Calculated properties

r2SCAN predicts that monoclinic Bi2TlAg3O6 (space group C2/m) (remark: doubtful: the cell and its end members may not have kept one structure) has a mixing energy relative to AgTlO2 and AgBiO2 in the R-3m structure of -16.47 meV/atom.

RPA@r2SCAN gives trigonal RhAg2O2F (space group P-3m1) a formation enthalpy of -0.70 eV atom⁻¹.

PBEsol predicts that KAuI2 (space group C2/m) has a formation enthalpy of -0.84 eV atom⁻¹.

When SrCu2Si2 (I4/mmm) is measured, the volume is 17.64 Å³/atom (diffraction). PBEsol predicts that SrCu2Si2 (space group Fmmm) has an atomic volume of 16.9 Å³ per atom.

PBEsol gives Mg2SnGeP4 (space group I-4) a formation enthalpy of -0.29 eV atom⁻¹.

rVV10 predicts that triclinic AuZrCl6 (space group P-1) (under biaxial strain of -1% in the (010) plane) has a mean density of states in a window of roughly ±0.2 eV centred on EF of 0.588 states/eV per atom, a strain energy Es of 1.114 meV/atom and a mean biaxial stress (tension positive) of -0.716 GPa.

r2SCAN+rVV10 gives rhombohedral AgNiLa2 (space group R3m) an atomic volume of 27.3 Å³ per atom.

r2SCAN gives NaDyS2 (space group R-3m) an atomic volume of 22.6 Å³ per atom.

PBEsol gives orthorhombic PdTl2Cl3Br (space group Amm2) a mh* (harmonic average over directions) of 0.502 m_0, a shear modulus (VRH average) of 8.22 GPa, a Young's modulus (Voigt–Reuss–Hill average) of 21.23 GPa, a polycrystalline Poisson's ratio ν (Hill average) of 0.291 and a polycrystalline longitudinal elastic wave velocity vl of 2.255 km s⁻¹.

PBEsol predicts that hexagonal CrHf2N (space group P63/mmc) (remark: not the ground state) has a net spin moment of 0.46 μB per atom.

PBEsol gives ScPd4InGa2 (space group P4/mmm) a formation enthalpy of -0.70 eV atom⁻¹.

vdW-DF-cx predicts that trigonal InLiCs2F6 (space group P-3m1) (sheared by +2.25% between the [11-20] and [0001] axes) (remark: without LO-TO splitting) has a highest Γ-point phonon frequency of 539 1/cm.

Experiment gives In2S3 (I41/amd) a formation enthalpy of -355.8 kJ/mol, or -0.7375 eV/atom (298 K). r2SCAN+rVV10 predicts that ε-diindium trisulfide has a formation enthalpy of -0.83 eV atom⁻¹.

r2SCAN gives monoclinic MoNbTaSi6 (space group P2) a ⟨d⟩ from the Mo site to its 10 NNs of 2.667 Å.

HSE06 predicts that Sr3Ti2ZrO9 (space group P-3m1) (+2.4% biaxial strain in the (0001) plane, other dimensions held) has a computed direct gap Eg,dir of 3.732 eV.

In experiments on CdGeP2 (I-42d), the band gap is 1.72 eV (chalcopyrite, 298 K, direct). HSE06 predicts that cadmium germanium diphosphide chalcopyrite has a computed VBM–CBM gap of 1.67 eV.